Computed values

When a free-standing 2D crystal of Sn2S3Se is calculated with DFT-PBEsol (remark: doubtful), the conduction band minimum below the vacuum level is 5.19 eV.
We ran DFT-PBEsol on GeSi2N4 in #9 (under uniaxial strain of -1% in the [001] direction) and found that its unit-cell parameter a is 6.523 Å, its lattice constant b is 9.352 Å, its length of lattice vector c is 5.629 Å, its volumetric mass density is 4.347 g cm⁻³, its nearest-neighbor distance averaged over all atoms is 1.749 Å and its min. N–1NN distance is 1.720 Å.
We ran PBE+D3(BJ) on TaMoSe3Te in #156 and found that its D(E) averaged from about 0.2 eV below to about 0.2 eV above EF is 0.460 states/eV per atom.
When CaZn2P2 in #164 (biaxial ε∥ = +1.5%, (11-20) plane) is calculated with DFT-PBEsol, the lowest q = 0 optical phonon frequency ν_opt (minus sign if imaginary) is 86.95 cm^-1.
We ran DFT-PBE on PbSi2N4 in #9 (same cell size and shape as GeSi2N4) and found that its nearest-neighbor distance averaged over all atoms is 1.741 Å and its ⟨dNN⟩ (Pb site, 4-fold coordination) is 2.042 Å.
We ran WC on HfNbC2 in #123 (biaxial ε∥ = +0.8%, (100) plane) and found that its D(E) averaged from about 0.2 eV below to about 0.2 eV above EF is 0.310 states/eV per atom and its mean magnitude of the group velocity on the Fermi surface is 6.906 10⁵ m/s.
When vanadium dioxide in #141 is calculated with vdW-DF-C09, the magnetic moment per atom is 0.33 μB per atom.
We ran DFT-PBE on HfTi3Ge2Si6 in #3 (P = 12 GPa) and found that its D(E) averaged from about 0.4 eV below to about 0.4 eV above EF is 0.336 states/eV per atom.
When Ge5Si3 in P3m1 is calculated with DFT-PBEsol, the E_f is 0.02 eV/atom.
We ran DFT-PBEsol on CdZn2In2O6 in #160 (biaxial ε∥ = +1.6%, (11-20) plane) (remark: doubtful: the gap is so narrow that the bands may be inverted) and found that its average electron effective mass is 0.10 m₀.
When Ag2PbGeSe4 in #82 is calculated with PET-MAD-S 1.6 (machine-learned potential), the E_f is -0.28 eV/atom.
We ran DFT (r2SCAN) on Sr2SnTiO6 in #123 and found that its E_f is -2.95 eV/atom.
Experimentally, TiO2 (I41/amd) has a smallest direct gap of 3.98 eV (anatase, experiment quoted from earlier work). When anatase titanium dioxide (initial structure: anatase) is calculated with DFT (r2SCAN), the computed min. direct gap is 3.038 eV.
We ran DFT-PBE on ZnCrF6 in R-3 (on the lattice of ZnPtF6) and found that its computed bandgap is 0.19 eV.
When SnGe3O8 in #71 (under uniaxial strain of -1.2% in the [010] direction) is calculated with PET-OMAD-S (machine-learned potential), the elastic strain energy is 1.707 meV/atom and the σ_uniaxial (tensile > 0) is -4.566 GPa.
As measured, Na4CoO3 (Cc) has a volume of 14.67 Å³/atom (diffraction). When Na4CoO3 in #9 is calculated with PBE+U, the mean atomic volume is 15.1 Å^3/atom.
When GeSi3 in P-4m2 is calculated with GFN1-xTB (tight binding), the lowest q = 0 optical phonon frequency ν_opt (minus sign if imaginary) is 101.6 cm^-1.
We ran HSE06@PBE on ReAg2Cl6 in #148 (biaxial ε∥ = -0.8%, (0001) plane) and found that its magnetic moment per atom is 0.33 μB per atom.
When La2CoAlO6 in #123 is calculated with rSCAN (remark: doubtful), the D(E) averaged from about 0.2 eV below to about 0.2 eV above EF is 0.181 states/eV per atom and the spin polarization near the Fermi level is 58.87 %.
When Ga3BAs4 in #160 (same cell size and shape as In3BAs4) is calculated with PBE+D3 (remark: doubtful), the D(E) averaged from about 0.2 eV below to about 0.2 eV above EF is 0.025 states/eV per atom.
We ran DFT-PBEsol on BeGeP2 in P3m1 and found that its E_f is -0.20 eV/atom.
When a free-standing 2D crystal of tin monoxide (same cell size and shape as PbO) is calculated with DFT (r2SCAN), the average electron effective mass is 0.51 m₀.
In experiments on SiO2 (Cc), the volume is 14.74 Å³/atom (diffraction). We ran DFT-PBE on silica in #9 and found that its mean atomic volume is 15.8 Å^3/atom.
When DyMn9Ge2 in I41/amd is calculated with DFT-PBE, the E_f is -0.03 eV/atom.
We ran GW (G0W0@PBE) on Sb4S4BrI3 in Pm (+1% uniaxial strain along [001]) (remark: doubtful: the step to a band edge, which was taken from another method's bands, may not hold here) and found that its computed min. direct gap is 2.168 eV.
When MgSn2CoO4 in #6 is calculated with optB88-vdW, the D(E) averaged from about 0.4 eV below to about 0.4 eV above EF is 0.348 states/eV per atom and the largest local magnetic moment (spin contribution) is 2.173 μB.
When NaLiNbO2 in P3m1 is calculated with DFT-PBEsol, the D(E) averaged from about 0.2 eV below to about 0.2 eV above EF is 0.340 states/eV per atom.
We ran WC on Co4InBi in #187 (remark: doubtful: it includes the strain energy of another functional's geometry) and found that its E_f is 0.40 eV/atom.
When HgZn3Se2Te2 in #25 (biaxial ε∥ = -0.5%, (001) plane) is calculated with DFT (r2SCAN), the mean atomic volume is 27.1 Å^3/atom.
We ran DFT-PBE on LaFeNi8Ge4 in Fmm2 and found that its unit-cell parameter a is 11.27 Å, its lattice constant b is 11.34 Å and its length of lattice vector c is 11.81 Å.
When a free-standing 2D crystal of Ga6Te3SeS2 is calculated with DFT-PBE (remark: doubtful), the conduction band minimum below the vacuum level is 3.95 eV.
We ran DFT-PBE on BaCoGe in P213 and found that its unit-cell parameter a is 6.597 Å.